According to DFT-LDA, rock-salt LiCl (space group Fm-3m) (remark: without LO-TO splitting) has a maximum zone-center phonon frequency (no LO-TO splitting) of 228 cm-1. Experimentally, LiCl (Fm-3m) has a highest zone-centre phonon of 201 cm⁻¹ (film, far-infrared transmission).